First-principles data

crystal & symmetry & case & measured & functional & result \\
\hline
orthorhombic Ag2SO4 & Fddd & - & volume = 13.40 Å³/atom (diffraction) & r2SCAN+D4 & volume 13.5 Å³/atom \\
KEuSiS$_4$ & P2$_1$, #4 & - & - & optB88-vdW & lattice constant a 6.556 Å; lattice constant b 6.569 Å; lattice constant c 8.567 Å; cell angle β 108.04 degrees \\
BaMnF$_4$ (barium manganese fluoride) & Cmc2$_1$, #36 & - & volume = 15.93 Å³/atom (245 K, diffraction) & r²SCAN & volume 15.8 Å³/atom \\
cotunnite-type SnCl2 & Pnma & - & volume = 26.49 Å³/atom (diffraction) & HSEsol & volume 26.5 Å³/atom \\
MnSn2 & I4/mcm & - & ordered moment = 2.36 μB (CuAl2 (C16) type, for Mn, 77 K, neutron diffraction) & MS2 & spin moment of Mn 2.84 μB \\
ThCr2Si2-type LaPd$_2$As$_2$ & - & - & Debye temperature = 261 K (calorimetric, low-temperature specific heat) & GGA-PBE & longitudinal speed of sound 4.25 km/s; transverse speed of sound 2.08 km/s; Debye temperature 256 K \\
scheelite-type SrMoO4 & I41/a & - & a = 5.38, c = 11.97 Å (scheelite type) & vdW-DF2 & lattice constant a 5.526 Å; lattice constant c 12.306 Å \\
In(OH)$_3$ (indium(III) hydroxide) & R-3, #148 & - & - & r2SCAN0 & lattice constant a 11.269 Å; lattice constant c 6.829 Å \\
Be3Mn4Si3O12S & P-43n & - & - & B3LYP & isotropic shear modulus 50.6 GPa; isotropic Young's modulus 133 GPa; isotropic Poisson's ratio 0.312; elastic constant C11 173 GPa; elastic constant C12 90.0 GPa; elastic constant C13 90.0 GPa \\
SrGa$_2$S$_4$ (strontium thiogallate) & Fddd, #70 & - & a = 12.222, b = 20.501, c = 20.843 Å (orthorhombic layered, single crystal, 293 K, Fddd setting, single-crystal XRD, on the paper's own axes) & r2SCANh & lattice constant a 12.237 Å; lattice constant b 20.578 Å; lattice constant c 21.022 Å \\
fcc Ir & Fm-3m & - & volume = 14.15 Å³/atom (diffraction) & RPBE & volume 14.7 Å³/atom \\
EuBiW$_2$O$_9$ & Pnma, #62 & structure from r2SCAN relaxation & - & HISS & calculated band gap 4.16 eV \\
post-perovskite CaPtO$_3$ & - & - & - & GGA-PBE & elastic constant C33 295 GPa; elastic constant C44 59.6 GPa; elastic constant C66 71.4 GPa \\
chalcopyrite copper aluminium diselenide & I-42d, #122 & - & a = 5.607 Å & RPBE & lattice constant a 5.719 Å; lattice constant c 11.246 Å \\
LuCo$_3$B$_2$ & P6/mmm, #191 & - & - & r2SCAN+rVV10 & cohesive energy 5.82 eV per atom \\
zinc-blende BP & F-43m & - & shear modulus = 136 GPa, Young's modulus = 324 GPa, Poisson's ratio = 0.19, C11 = 354 GPa (single crystal, picosecond interferometry at room temperature), C12 = 100 GPa (293 K) & BEEF-vdW & isotropic shear modulus 165 GPa; isotropic Young's modulus 368 GPa; isotropic Poisson's ratio 0.119; elastic constant C11 342 GPa; elastic constant C12 70.5 GPa; elastic constant C13 70.5 GPa \\